First-principles data

With r2SCAN, we obtain for Ca4Si2Se7S in Pm (+0.8% biaxial strain in the (100) plane) a strain-induced change in total energy of 0.632 meV per atom and an average in-plane stress (tensile positive) of 0.485 GPa.

Calculations on CaCd₂Zn₂Te₅ in R3m (+1.5% [0001] uniaxial strain, lateral dimensions fixed) with r2SCAN yield a lowest zone-center optical phonon frequency (negative if imaginary) of 14.09 cm^-1.

Calculations on Ti4IrZn3 in P4/mmm (on the lattice of Sc4IrZn3) with HSE06 yield a calculated energy band gap of 0.00 eV.

With PBEsol, we obtain for Al₄AsSe₃ in I4/mmm an E_f of -0.45 eV per atom.

With HSE06, we obtain for ordered PbGe₀.₂₅Sn₀.₇₅ in P4̄3m an E_f of 0.20 eV per atom.

With r2SCANh, we obtain for B₂PN in Amm2 (remark: doubtful: it includes the strain energy of another functional's geometry) a mixing energy relative to BN and BP in the Fmm2 structure of 433.5 meV per atom.

Calculations on YMnFeAl₂C in Pmmm with PBEsol yield a net magnetization of 0.13 Bohr magnetons per atom.

Calculations on BaFeSO in P2₁/m with PET-OMat-S (machine-learned potential) yield a Debye temperature derived from elastic moduli of 300.1 K.

With PET-MAD-S 1.6 (machine-learned potential), we obtain for LaNi₂PC in Cmcm (in the unit cell of LaNi₂PN) (remark: without LO-TO splitting) a top zone-centre optical mode of 699 cm^-1.

Calculations on Ta₂AlCo₅ in C222 (+2.4% [100] uniaxial strain, lateral dimensions fixed) with EAM (force field) (remark: without LO-TO splitting) yield a top zone-centre optical mode of 329 cm^-1.

Calculations on Hf2TiN in P63/mmc with HSE06 yield an E_f of -0.89 eV per atom.

With LDA, we obtain for CaCl2-type germanium(IV) oxide (4.5 GPa) (remark: without LO-TO splitting) a top zone-centre optical mode of 860 cm^-1. Measurements on GeO2 (rutile-type, P42/mnm) at ambient pressure find a highest zone-centre phonon of 873 cm⁻¹ (300 K, micro-Raman spectroscopy).

Calculations on Cr₆ZnSi in P4/mmm with PBEsol (remark: doubtful) yield an E_f of 0.06 eV per atom.

With rev-vdW-DF2, we obtain for LiSi2P3 in Imm2 an electron band mass of 0.32 m_e.

Calculations on CaTi₂Cu₃ in P4/mmm with r2SCAN yield a density of states N(E) averaged over approximately EF ± 0.2 eV of 0.720 states/eV per atom, a spin polarization ratio near the Fermi energy of 10.83 % and a largest atomic spin magnetic moment of 0.656 Bohr magnetons.

With PBEsol, we obtain for InGa₃TiSb₅ in R3m a net magnetization of 0.10 Bohr magnetons per atom.

With LDA, we obtain for CrRh₂ in P6₃/mmc a density of states N(E) averaged over approximately EF ± 0.2 eV of 0.783 states/eV per atom.

With AM05, we obtain for Zr₃NiPdCuAl₃ in P6̄ (remark: doubtful: it includes the strain energy of another functional's geometry) an E_f of -0.62 eV per atom.

With PBEsol, we obtain for Co₂NiCu₃Zn₃Al₃ in Cmm2 an E_f of -0.27 eV per atom.

With Stillinger-Weber (force field), we obtain for Cd2Hg4STe5 in P3m1 (+1.5% uniaxial strain along [1-100]) a lowest zone-center optical phonon frequency (negative if imaginary) of 20.52 cm^-1.

With LAK, we obtain for Pb₂Sn₂HgTe₅ in Cm an orientationally averaged effective hole mass (harmonic average) of 0.180 m_e.

With PET-OMat-S (machine-learned potential), we obtain for AgPd₂Sn in P4mm a lowest zone-center optical phonon frequency (negative if imaginary) of 73.04 cm^-1.

With rVV10, we obtain for SnGeBi₂Te₅ in R3m (under uniaxial strain of +0.8% in the [11̄00] direction) a lowest zone-center optical phonon frequency (negative if imaginary) of 21.69 cm^-1.

With PBEsol, we obtain for In2Sc3P5 in C2/m a volume of 19.2 Å^3/atom.

With PET-OMAD-S (machine-learned potential), we obtain for TaV₂W₃ in Amm2 a K0 of 229 GPa.

With PET-OMAD-S (machine-learned potential), we obtain for Na₈Se₃O in Pm3̄m (remark: doubtful: the cell and its end members may not have kept one structure) a mixing energy relative to Na₂O and Na₂Se in the Fm3̄m structure of 64.61 meV per atom.

Calculations on ordered Sn₀.₂₅Si₀.₇₅ in P4̄m2 (2 GPa) with r2SCAN (remark: without LO-TO splitting) yield a top zone-centre optical mode of 474 cm^-1.

Calculations on SrTaPt in P4/nmm with LDA yield an E_f of -0.37 eV per atom.

With r2SCAN, we obtain for Ba6SSe3Te2 in C2/m (remark: doubtful) an electron band mass of 0.41 m_e.

With PBEsol, we obtain for ordered Sn₀.₅Ge₀.₅S₂ in I4̄ ((100)-plane biaxial strain: +3%) a lowest zone-center optical phonon frequency (negative if imaginary) of 66.93 cm^-1.

With PBEsol, we obtain for Ba₂GdTaO₆ (barium gadolinium tantalum oxide) in Fm3̄m a net magnetization of 0.70 Bohr magnetons per atom.

Calculations on Nb₆RuIr in Pm3̄ with LDA yield an E_f of -0.31 eV per atom.